First-principles data

stannite Cu2HgSiTe4
functional: r²SCAN
calculated band-gap energy: 0.30 eV

Cs2Ni3PbF12 (cesium nickel lead fluoride) in R-3m, no. 166
functional: r²SCAN
maximum atom-resolved spin moment: 1.760 μB

tellurium-I, (0001)-plane biaxial strain: -2%
functional: PBE+D3+SOC
average volume per atom: 33.0 Å³/atom
lab value: unstrained Te (P3121): volume = 33.94 Å³/atom (diffraction)

NaCdC12 (sodium cadmium carbide) in P6/mmm, no. 191
functional: GFN1-xTB (tight binding)
average volume per atom: 12.5 Å³/atom

Ti4VCN4 in Immm, -1.5% biaxial strain in the (001) plane
functional: GGA-PBEsol
calculated band-gap energy: 0.00 eV

barium aluminum niobate (Ba2AlNbO6) in P4/mmm, no. 123
functional: GGA-PBE
average volume per atom: 13.2 Å³/atom

Cu4SnAs4 in P-43m
functional: GGA-PBE
electronic density of states near the Fermi level (within about 0.2 eV): 0.505 states/eV per atom

CoCu intermetallic in Pmmn, no. 59
functional: GGA-PBEsol
isotropic Poisson ratio (VRH): 0.320
longitudinal wave speed cL in a polycrystal: 5.637 km s⁻¹
transverse elastic wave velocity in the polycrystal: 2.903 km s⁻¹
θD from the mean sound velocity: 437.1 K

AlB3N3Sb in Imm2, no. 44
functional: rev-vdW-DF2
average volume per atom: 12.8 Å³/atom

ZrSnO4 (zirconium tin oxide) in P-4m2, no. 115
functional: GW (G0W0 from PBE)
calculated band-gap energy: 2.83 eV

CsVO2 (cesium vanadium oxide) in P4/mmm, no. 123
functional: MACE-MPA-0 (machine-learned potential)
remark: not the ground state
incompressibility: 56 GPa

GaIn3SSe3 in P3m1, no. 156, (0001)-plane biaxial strain: -0.5%
functional: GLLB-SC
electron effective mass m*: 0.13 m0

LuNbMo4 intermetallic in F-43m, no. 216
functional: TPSS
calculated band-gap energy: 0.00 eV

GeNiPtSi in Pm, no. 6
functional: PET-OMat-S (machine-learned potential)
incompressibility: 147 GPa

PbBi2TiO6 (lead bismuth titanium oxide) in R3, no. 146, (0001)-plane biaxial strain: -1%
functional: GGA-PBEsol
average volume per atom: 14.9 Å³/atom

TiWSe5 in Pmn21, at 2.5 GPa
functional: GGA-PBE
average volume per atom: 28.9 Å³/atom

CHfN3Zr3 in Amm2, no. 38, under uniaxial strain of -3.6% in the [001] direction
functional: r²SCAN
electronic density of states near the Fermi level (within about 0.2 eV): 0.254 states/eV per atom
E_strain: 29.69 meV/atom
uniaxial stress (+ tensile, − compressive): -22.97 GPa

LuAgS2 in I41/amd, +0.8% biaxial strain in the (100) plane
functional: r²SCAN
directional harmonic mean hole mass ⟨1/mh*⟩⁻¹: 0.550 m0
E_strain: 0.769 meV/atom
average of the two in-plane principal stresses (tension taken as positive): 0.759 GPa

NiCu intermetallic in P4/nmm, no. 129
functional: r²SCAN
remark: doubtful: it includes the strain energy of another functional's geometry
formation enthalpy: 0.03 eV per atom

CHfNV in R3m, no. 160, under uniaxial strain of -1% in the [1-100] direction
functional: GGA-PBEsol
average volume per atom: 10.1 Å³/atom

AgCu2Sn intermetallic in F-43m, no. 216
functional: RPBE
remark: doubtful: it includes the strain energy of another functional's geometry
formation enthalpy: 0.17 eV per atom

Heusler GeNi2Zn, under 6 GPa pressure
functional: PET-OMat-S (machine-learned potential)
average volume per atom: 11.8 Å³/atom

SrPbTi2O6 in I-42m, -0.5% biaxial strain in the (001) plane
functional: GGA-PBEsol
cell parameter a: 5.490 Å
c: 7.872 Å
volumetric mass density: 6.810 g cm⁻³
⟨dNN⟩: 2.091 Å
shortest Sr–X distance (X in the first shell): 2.634 Å
longest Sr bond length in the first coordination shell: 2.901 Å

MgZnTe2 in P1, Cm order with 58% unlike pairs
functional: GGA-PBE
cell parameter a: 4.464 Å
b: 7.747 Å
c: 7.795 Å
volumetric mass density: 4.503 g cm⁻³
⟨dNN⟩: 2.709 Å

I2SSb2Se in Pmn21, no. 31
functional: PBEsol+D3(BJ)
remark: doubtful: the k-points may have missed a band edge, or a crossing of bands
electron effective mass m*: 0.30 m0

HfSn2SiO8 in Cmmm
functional: GGA-PBE
directional harmonic mean hole mass ⟨1/mh*⟩⁻¹: 1.868 m0

Cd2MgSSe2 in I-4m2, no. 119
functional: LDA
electron effective mass m*: 0.11 m0

Cs2I6LiSb in Fm-3m, no. 225, (001)-plane biaxial strain: -1.5%
functional: GGA-PBEsol
directional harmonic mean hole mass ⟨1/mh*⟩⁻¹: 0.780 m0
E_strain: 1.951 meV/atom
average of the two in-plane principal stresses (tension taken as positive): -0.536 GPa

ScBa2NbO6 (scandium barium niobium oxide) in Amm2, no. 38, at the lattice parameters of ScPb2NbO6
functional: GGA-PBEsol
calculated direct gap Eg,dir: 1.847 eV

GeSi3 in P-4m2, no. 115
functional: GGA-PBE
Voigt–Reuss–Hill shear modulus: 59.56 GPa
Young's modulus (Voigt–Reuss–Hill average): 143.8 GPa
elastic tensor component C11: 169.3 GPa
elastic tensor component C12: 25.13 GPa
elastic tensor component C13: 51.28 GPa

LaScHf2O7 (lanthanum scandium hafnium oxide) in C2, no. 5, under uniaxial strain of -0.8% in the [010] direction
functional: GGA-PBEsol
directional harmonic mean hole mass ⟨1/mh*⟩⁻¹: 1.652 m0
E_strain: 0.143 meV/atom
uniaxial stress (+ tensile, − compressive): -0.139 GPa

Ag2SnBr6 (silver tin bromide) in Fm-3m, no. 225
functional: PET-OMAD-S (machine-learned potential)
formation enthalpy: -0.31 eV per atom